Simulation summary

Q: What does r²SCAN+rVV10 give for a (001)-oriented Hg4SiSe6 surface in Cc?
A: The E_surf is 0.36 J/m².

Task: estimate the r²SCAN result for the point defect F_i in aluminum germanide (AlGe) in P-1.
Answer: E_b of one added F atom 3.09 eV, lattice volume expansion due to a single fluorine interstitial -0.3 Å³ and ΔM_tot of the cell on adding one F atom 0.00 μ_B

Q: What does PBE0 give for Al8CoBe8Si7N24 in P1 (remark: the magnetic order is undecided)?
A: The total magnetic moment per atom is 0.10 μB/atom.

Q: What does r²SCAN give for Bi25GaO39 in P1?
A: The crystallographic density D_x is 9.16 g/cc, the energy relative to competing phases is 3 meV atom⁻¹ and the cohesive energy per atom is 3.94 eV atom⁻¹.

Task: estimate the r²SCANh result for WHg3Cu8Si4Te8Se8 in P1.
Answer: volume 24.9 A^3/atom

Task: estimate the r²SCAN+U result for monocalcium ferrite (CaFe2O4) in Cmcm.
Answer: volume 10.7 A^3/atom

Q: What does r²SCAN give for a (10-12)-oriented intermetallic Au6Hg5 surface in P63/mcm (remark: perhaps lowered by a distortion)?
A: The E_surf is 0.65 J/m².

Q: What does PBEsol give for the (114) surface of TiNb7 in I4/mmm?
A: The work function φ is 4.61 eV.

Q: What does r²SCAN give for silver indium disulfide (AgInS2) in Pna21?
A: The ΔH_f is -0.58 eV atom⁻¹.

Q: What does HSE06 give for strontium bismuth bromide (Sr3BiBr3) in I4132?
A: The computed band gap is 1.97 eV.

Q: What does r²SCAN give for calciotantite (Ta4CaO11)?
A: The electron polaron level depth (E_CBM − ε_pol) is 0.85 eV, the self-trapping energy of the electron polaron is 0.26 eV and the E_CBM − E_level for an electron self-trapped on tantalum is 0.85 eV.

Task: estimate the r²SCAN result for the (10-13) facet of lanthanum zinc germanide (LaZnGe) in P63/mmc.
Answer: E_surf 1.13 J/m²

Task: estimate the RPBE result for the (010) surface of AgSn2As3 in Cc (remark: relaxed again to a volume 9% larger than its try's).
Answer: ΔE_ads(CO) at the RPBE level 0.00 eV, ΔE_ads(COOH) at the RPBE level -0.29 eV and RPBE adsorption energy difference (CO minus COOH) 0.29 eV

Q: What does G0W0 from r²SCAN give for beryllium aluminum hydride (BeAlH5) in P21?
A: The computed electronic energy gap E_g in the G0W0 approximation is 6.42 eV.

Q: What does HSE06, as a correction to r²SCAN+rVV10 give for a (010)-oriented Cu2Tl2GeSe4 surface in Fmm2 (remark: about 1.1 eV more on a face of like energy)?
A: The ionization energy I from DFT-HSE06 is 4.19 eV and the E_vac − E_CBM (HSE06, most stable face) is 3.45 eV.

Task: estimate the PET-MAD result for the (010) surface of Ti3Sn7O20 in Cmmm.
Answer: adsorption energy of intact CH4 from a machine-learned potential, with geometries optimized by the same potential -0.32 eV

Q: What does r²SCAN+rVV10 give for lithium trisilicate (Li2Si3O7) in Pbcm?
A: The volume is 11.8 A^3/atom.
As measured, Li2Si3O7 (Pbcm) has a volume of 11.95 Å³/atom (298 K, diffraction).

Q: What does r²SCAN+rVV10 give for potassium tin bromide (KSn2Br5) in I4/mcm?
A: The volume is 30.8 A^3/atom.

Task: estimate the r²SCAN result for the (101) facet of praseodymium titanium nitride (PrTiN2) in Pmmn.
Answer: NH3 adsorption energy ΔE_ads in the molecular state from r2SCAN -0.93 eV

Task: estimate the r²SCAN with the RPA's correction result for TcSi in P213.
Answer: mean energy of a vacancy set including the random-phase approximation correction 2.18 eV

Task: estimate the r²SCAN+rVV10 result for CoB12S11O54 in P1 (remark: the magnetic order is undecided).
Answer: maximum magnetic moment on an individual atom 0.45 μ_B, J_s 0.01 T and lowest energy among non-FM spin configurations, referenced to FM 0.0 meV per magnetic atom

Task: estimate the r²SCAN result for cesium lutetium magnesium telluride (CsLuMgTe3) in Cmcm.
Answer: total magnetic moment per atom 0.00 μB/atom

Q: What does r²SCAN give for the (131) facet of calcium zinc silicide (Ca2Zn5Si) in Cmcm?
A: The E_surf is 1.02 J/m².

Q: What does r²SCAN+rVV10 give for ordered Sn0.25Ge0.75 in P-4m2?
A: The elongation of the equilibrium morphology is 1, the degree of flatness of the equilibrium particle shape is 1.09, the fractional area of the dominant set of symmetry-equivalent faces on the Wulff polyhedron is 30 %, the weighted surface energy of the Wulff shape is 1.01 J/m², the formation energy of a 5 nm nanoparticle is 0.247 eV atom⁻¹ and the Wulff crystal sphericity is 0.97.

Q: What does r²SCAN give for intermetallic GdNi2Al in P63/mmc?
A: The crystallographic density D_x is 7.46 g/cc, the energy relative to competing phases is 4 meV atom⁻¹, the cohesive energy per atom is 4.75 eV atom⁻¹ and the Fermi-level density of states is 0.56 per eV per atom.

Q: What does r²SCAN give for a (11-20)-oriented intermetallic FeCo4Al surface in P3m1?
A: The E_surf is 2.36 J/m².

Task: estimate the the Wannier-Mott model (on r²SCAN's masses and permittivity) result for ordered CdSe0.25S0.75 in P-43m (remark: by the Wannier-Mott model).
Answer: computed binding energy of the exciton associated with the optical gap 0.04 eV

Q: What does r²SCAN give for RaRuO3 in Pm-3m?
A: The ΔH_f is -1.90 eV atom⁻¹.

Task: estimate the r²SCAN result for the (100) surface of MnFe6Co5 in Cmmm.
Answer: E_surf 2.52 J/m²

Q: What does r²SCAN+U give for a (10-1-2)-oriented Cr8AlY7Te8O48 surface in P-1 (remark: may be polar)?
A: The E_surf is 1.26 J/m².

Task: estimate the r²SCAN+rVV10 result for BaCaTe4 in P4/nbm.
Answer: modulus of rigidity (G) 22 GPa and modulus of elasticity 55 GPa

Task: estimate the r²SCAN result for GaTi2N MAX phase.
Answer: crystallographic density D_x 5.78 g/cc, cohesive energy per atom 5.57 eV atom⁻¹ and Fermi-level density of states 0.407 per eV per atom
Experiment gives it a density of 5.75 g/cm³ (theoretical density from lattice parameters).